Calculated properties

Within DFT (LDA), the (11-20) facet of Al1 B2 (P6/mmm) (9.0 Å film) is found to have an electronic density of states near the Fermi level (within about 0.2 eV) of 0.175 states/eV per atom.
The (0001) facet of Al1 Sc3 (P63/mmc) (5.0 Å film) was studied in DFT-PBEsol, where its WF equals 3.80 eV.
The (11-20) facet of ordered W0.5Mo0.5N (P3m1) (7.2 Å film) was studied in DFT (LDA), where its electronic density of states near the Fermi level (within about 0.2 eV) equals 0.436 states/eV per atom.
Within PBE+D3(BJ), a sheet of FeNbTe3 (P21/m) (1 layer) is found to have a cleaving energy of 0.55 J/m^2.
In the lab, AgInSe2 (I-42d) shows a formation enthalpy of -241.8 kJ/mol. tetragonal AgInSe2 was studied in DFT-PBEsol (remark: doubtful: it includes the strain energy of another functional's geometry), where its formation enthalpy equals -0.36 eV per atom.
Within DFT-PBEsol, the (100) surface of MoPtNi (Imm2) (4.0 Å film) is found to have a WF of 4.94 eV.
A sheet of Ga6Te5Se was studied in DFT-r2SCAN (remark: doubtful), where its ionisation energy equals 5.57 eV.
Cr1 Te6 V3 (R-3) was studied in revPBE, where its net spin moment equals 0.91 μB/atom.
Within DFT-PBEsol, a neutral Ti-on-Zr antisite in ZrTi2 (P6/mmm) (36-atom cell) is found to have an electronic density of states near the Fermi level (within about 0.4 eV) of 1.153 states/eV per atom.
An atomically thin sheet of Br1 P1 V1 (P63mc) (2 layers) was studied in PBE+D3(BJ), where its electronic density of states near the Fermi level (within about 0.2 eV) equals 0.862 states/eV per atom, its spin polarization P close to the Fermi level equals -24.75 % and its maximum local spin moment equals 0.345 μB.
Within PET-OMAD-S+D3(BJ) (machine-learned potential), ordered Hf0.5Zr0.5S2 (C2/m) is found to have a formation enthalpy of -1.71 eV per atom.
Experimentally, bulk S3 Sb2 (orthorhombic) has a band gap of 1.7 eV (0 K, approximate). Within HSE06@PBE, an atomically thin sheet of S3 Sb2 (C2/m) (2 layers) is found to have a theoretical energy gap of 1.67 eV.
ordered Sc0.25In0.25Al0.5N (Pm) was studied in DFT-PBE, where its static dielectric constant equals 11.8.
Within DFT-PBE, the (11-20) facet of Ba1 Pt1 Sb1 (P-6m2) (6.9 Å film) is found to have an electronic density of states near the Fermi level (within about 0.2 eV) of 1.020 states/eV per atom.
Experiment gives O2 Zr1 (P42/nmc) a volume of 11.16 Å³/atom (diffraction). Within SevenNet-0 (machine-learned potential), O2 Zr1 (P42/nmc) is found to have an average volume per atom of 11.8 Å3/atom.
As measured, GaAl2N3 (alloy, P63mc) has a band gap of 4.87 eV (film, optical transmittance and reflectance). The (100) surface of GaAl2N3 (Cmc21) (4.7 Å film) was studied in HSE06@PBE, where its theoretical lowest direct band-gap energy E_dir equals 3.044 eV.
Within DFT-PBEsol, the (0 1 0) facet of orthorhombic PdSi (6.9 Å film) is found to have an average nearest-neighbor distance of 2.374 angstrom, a film thickness measured between the outermost atomic centers of 4.938 angstrom and a minimum interatomic distance of 2.348 angstrom.
Within PBE+D3, the (11-20) facet of Mg2 O3 Zn1 (P-3m1) (6.0 Å film) is found to have an EA of 3.47 eV.
The (111) surface of L12 TaCo3 (Pm-3m) (4.1 Å film) was studied in DFT-PBE (remark: doubtful: it includes the strain energy of another functional's geometry), where its specific surface energy equals 2.65 J/m^2.
In experiments on Ti (P63/mmc), the mean surface energy is 1.7 J/m². Within MEAM (force field), the (1 1 1) facet of Ti (Fm-3m) (4.7 Å film) is found to have a specific surface energy of 2.05 J/m^2.
ordered SnSi1.5Ge0.5C2 (Cm) was studied in WC, where its electronic density of states near the Fermi level (within about 0.4 eV) equals 0.097 states/eV per atom.
NaYAsBr (R3m) was studied in HSE06@PBE, where its theoretical energy gap equals 2.72 eV.
Within DFT-PBEsol, Ge3Si5 (Cm) is found to have a theoretical energy gap of 0.43 eV.
Within DFT-PBE, In on the Si site (InSi) in Hf1 Pt1 Si1 (Pnma) (1 in 8) is found to have an a-axis length of 6.633 angstrom, a length of lattice vector b of 3.949 angstrom, a lattice parameter c of 7.638 angstrom, a mean distance between the dopant and its 9 nearest neighbours of 2.796 angstrom and a volumetric strain based on volume per atom of 2.719 %.